Simulation summary

rhombohedral MgHfO₃ [R3̄] / r²SCANh / computed lowest direct bandgap: 6.56 eV / density: 7.30 g/cm3 / energy relative to competing phases: 61 meV atom⁻¹
monoclinic LuCd₂TaO₆ [C2/m] / r²SCANh / computed lowest direct bandgap: 3.65 eV / density: 8.86 g/cm3 / energy relative to competing phases: 43 meV atom⁻¹
orthorhombic Ag₅SbS₄Cl₂ [Amm2] / HSE06 hybrid DFT / computed lowest direct bandgap: 1.74 eV
BaBeSn2S6 [P1] / HSE06 hybrid DFT / computed lowest direct bandgap: 3.00 eV
rock-salt MnSe / HSE06 hybrid DFT / computed lowest direct bandgap: 3.06 eV [expt.: MnSe (F-43m): band gap 3.4 eV (film)]
hexagonal SrAs [P6̄2m] / HSE06 hybrid DFT / computed lowest direct bandgap: 1.52 eV
monoclinic AgBS₃ [Cc] / HSE06 hybrid DFT / computed lowest direct bandgap: 2.51 eV
orthorhombic BaAuSeF [Cmme] / HSE06 hybrid DFT / computed lowest direct bandgap: 2.38 eV / density: 7.51 g/cm3
TlInS₂-III / HSE06 hybrid DFT / computed lowest direct bandgap: 1.98 eV [expt.: TlInS2 (monoclinic layered, C2/c): smallest direct gap 2.28 eV (300 K, optical measurements)]
monoclinic RbK₂ScF₆ [P2₁/c] / HSE06 hybrid DFT / computed lowest direct bandgap: 8.83 eV
orthorhombic GaSeI [Pca2₁] / HSE06 hybrid DFT / computed lowest direct bandgap: 2.97 eV
orthorhombic ZnGaBS₄ [P222] / r²SCANh / computed lowest direct bandgap: 3.14 eV / density: 3.58 g/cm3 / energy relative to competing phases: 77 meV atom⁻¹
monoclinic SrSeO₃ [P2₁/m] / HSE06 hybrid DFT / computed lowest direct bandgap: 5.11 eV
K2PdS2 [Immm] / HSE06 hybrid DFT / computed lowest direct bandgap: 2.79 eV
rhombohedral KPrO₂ [R3̄m] / HSE06 hybrid DFT (remark: 4f levels left out) / computed lowest direct bandgap: 5.12 eV
orthorhombic Ge₂SeS [Pmc2₁] / HSEsol / computed lowest direct bandgap: 1.53 eV / density: 4.99 g/cm3 [expt.: Ge2SeS (alloy, Pnma): smallest direct gap 1.38 eV (polarised absorption and photoreflectance)]